DFT results

Compound	Space group	Case	expt.	Theory	Remark	Result
Ga2AlP3	C222	+1.5% biaxial strain in the (010) plane	-	GFN1-xTB (tight binding)	-	volume per atom 22.4 Å³/atom
Y₂Zn₁₇	R-3m, no. 166	-	formation enthalpy -533 kJ/mol (298 K, Zn vapour pressure)	PET-OMat-S (machine-learned potential)	-	formation energy -0.24 eV atom⁻¹
elpasolite Cs₂NaYF₆	Fm-3m, no. 225	-	-	PET-OMat-S (machine-learned potential)	-	volume per atom 19.4 Å³/atom
Mn₃Co₃Pt₂	P4mm, no. 99	(001) biaxial strain, ε∥ = +2%, ε⊥ = 0	-	rVV10	not the ground state	density of states within about 0.2 eV of the Fermi energy 1.036 states/eV per atom; spin polarization ratio near the Fermi energy -38.59 %; largest on-site spin moment 3.506 Bohr magnetons
SbNi2AlO6	R3	-	-	PET-OMat-S (machine-learned potential)	-	G_Hill 104.9 GPa; Hill-averaged Young's modulus 265.1 GPa; elastic tensor component C11 338.3 GPa; elastic tensor component C12 131.8 GPa; elastic tensor component C13 106.7 GPa; elastic tensor component C33 315.9 GPa
HfSi₇C₈	Pm, no. 6	-	-	PBEsol	-	elastic Debye temperature θD 789.5 K
Hg₃SeTe₂	I-4m2, no. 119	constrained to the Cd₃SeTe₂ lattice	-	LDA	-	elastic Debye temperature θD 133.7 K
TiFeO₃	Cmcm, no. 63	-	TiFeO3 (R-3): ordered moment 4 μB (for Fe, approximate, neutron diffraction)	PBE	-	density of states within about 0.2 eV of the Fermi energy 0.418 states/eV per atom; spin polarization ratio near the Fermi energy -99.52 %; largest on-site spin moment 3.467 Bohr magnetons
MnPtNi₆	P4/mmm, no. 123	-	-	MACE-MPA-0 (machine-learned potential)	-	volume per atom 11.8 Å³/atom
Sr₃In₃Si₂TaO₁₄	P321, no. 150	-	-	SevenNet-l3i5+D3(BJ) (machine-learned potential)	-	lowest zone-center optical phonon frequency (negative if imaginary) -66.04 cm-1
InGa2AlSe4	P3m1	-	-	PBE+D3(BJ)	-	lattice parameter a 3.820 Å; unit-cell edge length c 32.47 Å; ρ_calc 4.833 g/cc; mean distance to the closest neighbouring atom 2.513 Å; d_min(In–first shell) 2.615 Å; longest center-to-vertex distance in the In coordination polyhedron 2.656 Å
Fe₁₄CoNi	Cmmm, no. 65	biaxially strained by +1% in the (001) plane	-	PBEsol	-	density of states within about 0.4 eV of the Fermi energy 0.917 states/eV per atom; spin polarization ratio near the Fermi energy 1.49 %; largest on-site spin moment 2.434 Bohr magnetons; average in-plane stress (tensile positive) 3.529 GPa
defect chalcopyrite CdIn₂Te₄	-	+1.6% uniaxial strain parallel to [001]	-	PBEsol	doubtful	mean high-frequency relative permittivity 10.53; orientationally averaged refractive index in the long-wavelength limit 3.244
Pt3Rh	Cmmm	-	-	LDA	-	density of states within about 0.2 eV of the Fermi energy 1.811 states/eV per atom
ordered W₀.₅Mo₀.₅SSe	-	2D sheet, biaxial in-plane strain ε = +0.75%	-	Stillinger-Weber (force field)	-	lowest zone-center optical phonon frequency (negative if imaginary) 126.5 cm-1
TiNbRh₄	F-43m, no. 216	-	-	TPSS	-	density of states within about 0.2 eV of the Fermi energy 1.439 states/eV per atom
BiSb₃SeTe₅	Cm, no. 8	-	-	r2SCAN+D3(BJ)	-	calculated bandgap energy 0.30 eV
K₂SeBr₆	Fm-3m, no. 225	-	-	HSE06@PBE	-	calculated min. direct gap 2.986 eV
delafossite CuInO₂	R-3m, no. 166	-	-	MACE-MPA-0 (machine-learned potential)	-	formation energy -1.28 eV atom⁻¹
ordered Sc₀.₇₅In₀.₂₅N	C2/m, no. 12	C2/m atomic arrangement with 38% mixed pairs	-	PBE	-	energy difference ΔE with respect to the C2/m arrangement having 46% dissimilar-atom pairs -1.120 meV/atom
beta-Si3N4	P63/m	-	volume 10.40 Å³/atom (295 K, diffraction)	PET-OMat-S (machine-learned potential)	-	volume per atom 10.6 Å³/atom
In₃Au₅O₄	C2/m, no. 12	-	-	PBE	-	volume per atom 20.0 Å³/atom
ZnSiN₂	P3m1, no. 156	biaxially strained by +2.4% in the (0001) plane	-	B3LYP	-	calculated bandgap energy 2.07 eV
rock-salt ZnO	Fm-3m	-	ZnO (wurtzite, P63mc): hole mass 0.59 m_e (single value)	PBE	-	mh* (harmonic average over directions) 0.788 m_e
InAl₂N₃	P3m1, no. 156	-	-	PBEsol	-	calculated min. direct gap 1.136 eV
Zn₂AsI	R3m, no. 160	(0001) biaxial strain, ε∥ = +2%, ε⊥ = 0	-	WC	-	energy relative to the unstrained structure 7.759 meV/atom; average in-plane stress (tensile positive) 2.226 GPa
BaYMnO₄	Pnma, no. 62	-	-	PBE+U	-	magnetic moment 0.00 μ_B/atom
ordered ZnS₀.₅Se₀.₅	P-4m2, no. 115	biaxially strained by +0.5% in the (001) plane	-	CHGNet 0.3.0+D3(BJ) (machine-learned potential)	-	lowest zone-center optical phonon frequency (negative if imaginary) 86.51 cm-1
AgBr	Fm-3m, no. 225	constrained to the AgCl lattice	unstrained AgBr (Fm-3m): band gap 2.8 eV (probably optical gap)	r2SCAN	-	calculated bandgap energy 1.28 eV
Cd₃SeTe₂	Imm2, no. 44	under 2 GPa pressure	-	PBEsol0	-	calculated min. direct gap 2.119 eV
AgNbS₃	R3c, no. 161	-	-	PBEsol	-	lattice parameter a 6.338 Å; unit-cell edge length c 16.92 Å; ρ_calc 5.025 g/cc; mean distance to the closest neighbouring atom 2.364 Å; d_min(Nb–first shell) 2.320 Å; longest center-to-vertex distance in the Nb coordination polyhedron 2.616 Å
ordered Sr₀.₅Ca₀.₅TiO₃	I-42m, no. 121	-	-	r2SCAN	-	lattice parameter a 5.442 Å; unit-cell edge length c 7.842 Å; ρ_calc 4.567 g/cc; mean distance to the closest neighbouring atom 2.069 Å; d_min(Ca–first shell) 2.462 Å; longest center-to-vertex distance in the Ca coordination polyhedron 2.721 Å